Computed values

Within DFT (PBE), rhombohedral Li2O6TaV (space group R3, No. 146) is found to have a hole mass (harmonic mean over directions) of 2.167 m_e.

Within r2SCAN meta-GGA, monoclinic Ge3O8Si (space group P2, No. 3) (-0.5% biaxial strain in the (001) plane) is found to have a mean electron effective mass of 0.29 m_e.

Mo3InTe3 (space group P63/m) (+1% uniaxial strain along [11-20]) was studied in DFT (PBE) (remark: without LO-TO splitting), where its highest zone-center phonon frequency equals 268 cm-1.

When CoTi (Pm-3m) is measured, the Debye temperature is 400 K (from elastic constants, quoted from Siethoff). CsCl-type CoTi was studied in EAM (force field), where its longitudinal speed of sound in a polycrystal equals 5.198 km/s, its transverse speed of sound in a polycrystal equals 2.189 km/s and its elastic Debye temperature equals 304.5 K.